Simulation summary

Calculations on BiYN2 (space group R-3m, #166) with r²SCAN+rVV10 yield a net magnetic moment of 0.00 μB/atom. Calculations on LiAsP2O7 (space group P-1, #2) with r²SCAN yield a volume of 14.1 Å³/atom. With r²SCAN, we obtain for La2O2Te (space group I4/mmm, #139) a volume of 22.4 Å³/atom. When La2O2Te (I4/mmm) is measured, the volume is 22.26 Å³/atom (diffraction). Calculations on Rh2FeGe (space group I4/mmm) with r²SCAN, from the Fermi surface yield a mean plasma frequency of 5.22 eV. Calculations on chalcopyrite GaCuTe2 (space group I-42d, #122) with r²SCAN yield a volume of 27.3 Å³/atom. With PBE+D3, we obtain for Bi2Te3 (space group R-3m, #166) a net magnetic moment of 0.00 μB/atom. Calculations on K4OI2 (space group I4/mmm, #139) with r²SCAN+rVV10 yield a formation energy of -1.53 eV/atom. Calculations on Rh6MgCa4Sb6 (space group Im-3m, #229) with r²SCAN yield a formation energy of -0.83 eV/atom. Calculations on ReGdH9 (space group P-6m2, #187) (element: H) with a learned potential, harmonic, on a structure that the potential relaxed and DFT didn't yield a lowest optical phonon at Γ (negative if imaginary) by a learned potential of 93 cm⁻¹, a highest phonon at Γ without the LO shift by a learned potential of 2142 cm⁻¹, a lowest phonon among the waves that double the cell (negative if imaginary) by a learned potential of 56 cm⁻¹, a most imaginary phonon (negative, or 0 if there is none) by a learned potential of 0 cm⁻¹, a top of the phonon spectrum by a learned potential of 2142 cm⁻¹ and a mean phonon frequency by a learned potential of 955 cm⁻¹. Calculations on MoBa3O3N2 (space group I4cm, #108) with r²SCAN+rVV10 yield a density of 5.95 g/cm³, an energy above competing phases of -63 meV/atom and a cohesive energy of 5.61 eV/atom. Calculations on CsBS2 (space group I4/mcm, #140) with r²SCAN+rVV10 yield a calculated band gap of 3.87 eV. With HSE06, on the structure from r²SCAN, we obtain for HT-CuCN (space group R3m, #160) an electronic permittivity in HSE06 of 3.28. Calculations on Mn3As2 (space group P21/m, #11) with HSE yield a calculated band gap of 1.07 eV. With r²SCAN+rVV10, we obtain for vacancy-ordered double perovskite SnCs2Br6 a formation energy of -1.46 eV/atom. Calculations on ZrW3Tc4 (space group Im-3m) with isotropic Eliashberg theory in PBEsol yield a superconducting temperature by isotropic Eliashberg theory of 5.6 K. Calculations on CuAl2-type In2Cu with r²SCAN yield a volume of 19.5 Å³/atom. Calculations on Mo3Hg2Te3 (space group Cmcm, #63) with r²SCAN+rVV10 yield a net magnetic moment of 0.00 μB/atom. With r²SCAN, we obtain for Fe2CaAs2 (space group I4/mmm, #139) a highest vibration at Γ, without the longitudinal shift of 266 cm⁻¹, a lowest optical vibration of 109 cm⁻¹ and a frequency of Ca in step with its own copies of 111 cm⁻¹. Calculations on InCdMgLi (space group I4/mmm, #139) with r²SCAN yield a calculated band gap of 0.00 eV. Calculations on Ag3Cs2I7 (space group Pm, #6) with r²SCAN+rVV10 yield a volume of 40.0 Å³/atom. With HSE, we obtain for PtPdI8 (space group Pmmm, #47) a calculated band gap of 0.00 eV. With GGA-PBEsol, we obtain for NiZrP (space group P63/mmc, #194) a phonon-limited resistivity at 300 K of 37.1 μΩ cm. With r²SCAN, we obtain for NaPd3Tl6 (space group P6/mmm) a density of 10.89 g/cm³, a cohesive energy of 2.69 eV/atom and a states at Fermi level of 0.408 per eV per atom. Calculations on AlInSb2 (space group P-4m2, #115) (gap: HSE06, wavelength: 589, thickness: 500) with r²SCAN+rVV10 with independent particles and HSE06's gap yield an electronic permittivity by independent particles of 11.47.